DFT results

Calculations on rhombohedral TlLuO₂ (#166) with DFT (r2SCAN) yield a directionally averaged hole effective mass (harmonic mean) of 0.593 m0.
With PBE+D3(BJ), we obtain for trigonal Ti₃VS₅Se₃ (#156) a density of 4.327 g/cc, a mean NN distance of 2.438 angstrom, a unit cell dimension a of 3.322 angstrom, a cell length c of 23.77 angstrom and an average nearest-neighbor distance at the 6-coordinate Ti site of 2.464 angstrom.
Calculations on hexagonal RePt₉ (#187) with DFT (LDA) yield a formation enthalpy of 0.0 eV/atom.
Calculations on hexagonal molybdenum phosphide (uniaxially strained by -1% along [11-20]) with MACE-MPA-0 (machine-learned potential) yield a volume of 14 A^3/atom. As measured, unstrained MoP (P-6m2) has a volume of 14.35 Å³/atom (diffraction).